Simulation summary

Task: estimate the GGA-PBE result for 4H-silver.
Answer: atomic volume 18 A^3/atom
As measured, it has a volume of 18.04 Å³/atom (diffraction).

Q: What does MACE-MPA-0 (machine-learned potential) give for B20 cobalt monosilicide (#198)?
A: The atomic volume is 11 A^3/atom.

Task: estimate the SevenNet-l3i5 (machine-learned potential) result for Zn₂STe (#160).
Answer: atomic volume 25 A^3/atom

Q: What does PET-OMat-S (machine-learned potential) give for CoAgCu2 (P4/mmm)?
A: The atomic volume is 13 A^3/atom.

Q: What does PET-MAD-S 1.6 (machine-learned potential) give for Sc₃AlN₄ (#12)?
A: The atomic volume is 11 A^3/atom.

Q: What does GGA-PBEsol give for ScInAlN₃ (#156)?
A: The atomic volume is 11 A^3/atom.

Q: What does GGA-PBE give for CoCuAl (#156)?
A: The atomic volume is 12 A^3/atom.

Task: estimate the LDA result for MgAl7 (R-3m).
Answer: atomic volume 17 A^3/atom

Task: estimate the SevenNet-l3i5 (machine-learned potential) result for hexagonal zinc metatitanate.
Answer: atomic volume 11 A^3/atom

Task: estimate the vdW-DF-cx result for alpha-SnO (P4/nmm).
Answer: atomic volume 18 A^3/atom
Experimentally, SnO (P4/nmm) has a volume of 17.48 Å³/atom (diffraction).

Task: estimate the LDA result for Zn₃CdTe₄ (#215).
Answer: atomic volume 29 A^3/atom

Q: What does GGA-PBE give for AuCuSn₈ (#21)?
A: The atomic volume is 25 A^3/atom.

Q: What does r²SCAN+D3(BJ) give for HfSSe (#12)?
A: The atomic volume is 24 A^3/atom.

Task: estimate the PET-OMat-S (machine-learned potential) result for Ru₈Ge₂BP (#107).
Answer: atomic volume 14 A^3/atom

Task: estimate the rev-vdW-DF2 result for NiP₂SnSe₆ (#5).
Answer: atomic volume 24 A^3/atom

Q: What does PET-OMAD-S (machine-learned potential) give for ZrTiNb (#187)?
A: The atomic volume is 19 A^3/atom.

Task: estimate the PET-OMat-S (machine-learned potential) result for lithium-intercalated graphite (LiC₆).
Answer: atomic volume 9 A^3/atom

Q: What does PBE+D3(BJ) give for stishovite (SiO2) (P42/mnm)?
A: The atomic volume is 8 A^3/atom.
When SiO2 (P42/mnm) is measured, the volume is 7.77 Å³/atom (300 K, diffraction).

Task: estimate the SevenNet-0 (machine-learned potential) result for NaHg (Cmcm) (remark: doubtful).
Answer: atomic volume 26 A^3/atom
When it is measured, the volume is 25.26 Å³/atom (diffraction).

Task: estimate the GGA-PBE result for YSc₂N₃ (#71).
Answer: atomic volume 13 A^3/atom

Task: estimate the MACE-MPA-0 (machine-learned potential) result for Li4WO4 (I4/m) (remark: doubtful: it relaxed to a cell whose proportions differ from the given one's by over 8%).
Answer: atomic volume 12 A^3/atom

Q: What does PBEsol+D3(BJ) give for PbMg2IBr5 (Pm)?
A: The atomic volume is 28 A^3/atom.

Q: What does GGA-PBEsol give for Ge3N4 (I-43d)?
A: The atomic volume is 11 A^3/atom.

Task: estimate the MACE-MPA-0 (machine-learned potential) result for ZrTiO4 (P21).
Answer: atomic volume 11 A^3/atom

Q: What does PET-OMat-S (machine-learned potential) give for WNb (Cmmm)?
A: The atomic volume is 17 A^3/atom.

Q: What does vdW-DF give for PdNiSi₂ (#31)?
A: The atomic volume is 15 A^3/atom.

Task: estimate the GGA-PBEsol result for Co2NiCu2 (Immm).
Answer: atomic volume 11 A^3/atom

Q: What does vdW-DF-cx give for β-tin silicon (#141)?
A: The atomic volume is 16 A^3/atom.
As measured, Si (Fd-3m) has a volume of 20.02 Å³/atom (300 K, diffraction).

Q: What does r²SCAN give for magnesium arsenide (#12)?
A: The atomic volume is 21 A^3/atom.
As measured, Mg3As2 (Pn-3m) has a volume of 22.70 Å³/atom (diffraction).

Task: estimate the LDA result for Na₄OBr₂ (#139).
Answer: atomic volume 20 A^3/atom
In experiments on it, the volume is 21.77 Å³/atom (diffraction).

Q: What does PET-OMAD-S (machine-learned potential) give for Sn₂GeSi (#25)?
A: The atomic volume is 28 A^3/atom.

Task: estimate the r²SCAN result for Mg5Cd2Se7 (Immm).
Answer: atomic volume 21 A^3/atom